DFT results

We ran HSE06 hybrid DFT on lead on the indium site (PbIn) in Cd1 In1 O4 Sc1 [R3m, #160] (1 in 4) (remark: doubtful) and found that its calculated maximum bandgap in the neighbourhood of the Fermi energy is 1.336 eV, its net spin magnetic moment per cell is 0.500 μ_B and its maximum atom-resolved spin moment is 0.089 μ_B.
When bromine on the chlorine site (BrCl) (next to 2 K and 4 Rb) in Cl3 K2 Rb1 [I4/mmm, #139] (1 in 15) is calculated with HSE06 hybrid DFT, the calculated maximum bandgap in the neighbourhood of the Fermi energy is 6.153 eV and the calculated energy gap between occupied and unoccupied states is 6.153 eV.
When boron subarsenide (B6As) is calculated with RPBE+D3, the calculated maximum bandgap in the neighbourhood of the Fermi energy is 2.636 eV and the calculated energy gap between occupied and unoccupied states is 2.636 eV. In experiments on it, the band gap is 3.2 eV.
When a neutral S vacancy in NiS [P42/mmc] (32-atom cell) is calculated with LAK, the calculated maximum bandgap in the neighbourhood of the Fermi energy is 0.446 eV and the calculated energy gap between occupied and unoccupied states is 0.446 eV. As measured, undoped NiS (hexagonal NiAs-type, low-temperature phase, P63/mmc) has a band gap of 0.15 eV (single crystal, optical reflectivity).